compound, symmetry, functional, compression modulus [GPa], measured
Sr21La6O26, Immm, r2SCAN meta-GGA, 95, -
monoclinic Cd₄SbPBr₂, Pc, r2SCAN+rVV10, 29, -
tetragonal Ca₃YCu₄O₈, I4/mmm, r2SCAN meta-GGA, 142, -
tetragonal Be₃Hf₂O₇, P4̄2₁m, r2SCAN meta-GGA, 207, -
hexagonal ScZrTc₃Ru, P6₃mc, r2SCAN meta-GGA, 215, -
monoclinic La₂FeRhO₆, P2₁/c, r2SCAN meta-GGA, 183, -
TaC, P63/mmc, r2SCAN+rVV10, 342, "TaC (Fm-3m): bulk modulus = 330 GPa (298 K, isothermal)"
tetragonal MgGaAlSiN₄, I4̄, r2SCAN meta-GGA, 198, -
rhombohedral ordered Mg₀.₂₅Zn₀.₇₅O, R3m, r2SCAN meta-GGA, 143, -
hexagonal TiCoB, P6̄2m, r2SCAN meta-GGA, 251, -
Al9Sb7Te3, Imm2, r2SCAN+rVV10, 39, -
monoclinic As₂Te₂Se, P2₁/c, r2SCAN+rVV10, 18, -
CaAs2O6, P63/mcm, r2SCAN meta-GGA, 133, -
orthorhombic La₂Cu₂O₅, Pna2₁, r2SCAN+U, 110, -
tetragonal In₂TeSe₄, I4/m, r2SCAN+rVV10, 25, -
α-PbO2-type SnO2, Pbcn, r2SCAN+rVV10, 204, "bulk modulus = 199 GPa (powder, X-ray diffraction in a diamond anvil cell)"